DFT results

Task: estimate the r2SCAN meta-GGA result for orthorhombic Co5 Fe1 Ga6 (Immm).
Answer: mass per unit volume 9.05 g cm⁻³, energy above the lowest-energy combination of other phases 73 meV per atom, cohesive energy (E_coh) 3.92 eV per atom and D(E_F) 0.30 per eV per atom

Q: What does r2SCAN meta-GGA give for hexagonal Al1 Hf3 N2 (P63/mmc)?
A: The mean atomic volume is 14.2 Å^3/atom.

Q: What does r2SCAN meta-GGA give for hexagonal Nd5 P12 Ru19 (P-62m)?
A: The mean atomic volume is 15.2 Å^3/atom.

Task: estimate the r2SCAN+rVV10 result for the (10-10) surface of PF5 (P63/mmc).
Answer: IP 10.24 eV

Task: estimate the HSE06 hybrid DFT result for wolframite-type NiMoO4 (P2/c).
Answer: maximum local moment m_max 1.71 μB, saturation magnetization 0.00 T and magnetic energy difference ΔE = E_other − E_FM (lowest-energy other order) -10 meV per magnetic atom
Experimentally, NiMoO4 (C2/m) has an ordered moment of 1.45 μB (for Ni, 1.5 K, neutron powder diffraction).

Task: estimate the r2SCAN+rVV10 result for orthorhombic C1 N1 Na1 S1(1 0 0) (Pnma).
Answer: E_surf 0.25 J m⁻²

Task: estimate the DFT (PBEsol) result for Ca5Sb3 (P63/mcm) (remark: the magnetic order is undecided).
Answer: maximum local moment m_max 0.05 μB, saturation magnetization 0.03 T and absolute spin polarisation at the Fermi level 23 %

Task: estimate the derived from G0W0@HSE06 result for orthorhombic Ba1 In2 Sb4 (Pnma).
Answer: ΔE_g (G₀W₀ − HSE06) 0.05 eV

Q: What does r2SCAN meta-GGA give for the (11-3) surface of Sc2Ti3Si4 (P21/c)?
A: The vacuum work function is 3.80 eV.

Task: estimate the derived from the RPA on formation and cohesion (on r2SCAN's orbitals) result for CuGaSnS4 (Imma).
Answer: RPA-calculated energy of formation per atom of sulfur -1.08 eV

Task: estimate the r2SCAN meta-GGA result for chalcopyrite ZnSnAs2.
Answer: ΔE_f -0.26 eV per atom
Experimentally, it has a formation enthalpy of -58.6 kJ/mol, or -0.152 eV/atom.

Task: estimate the r2SCAN+U result for orthorhombic Li3 Ni1 O3 (Pnnm).
Answer: computed E_g 1.73 eV

Q: What does r2SCAN+rVV10 give for ThTe2Br2 (C2/m)?
A: The mean atomic volume is 35.4 Å^3/atom.

Task: estimate the r2SCAN meta-GGA result for orthorhombic ordered Sr0.5Ca0.5H2 (Pnma).
Answer: mass per unit volume 2.74 g cm⁻³, energy above the lowest-energy combination of other phases 16 meV per atom and cohesive energy (E_coh) 2.85 eV per atom

Q: What does r2SCAN meta-GGA give for cubic F6 In1 Li1 Tl2(3 3 1) (Fm-3m)?
A: The E_surf is 0.35 J m⁻².

Task: estimate the derived from diffusion Monte Carlo on cohesion (with LDA's fixed nodes) and from the RPA on formation and cohesion (on r2SCAN's orbitals) result for monoclinic ordered Ba0.75Sr0.25I2 (Pm).
Answer: RPA underestimation of the cohesive energy 0.24 eV per atom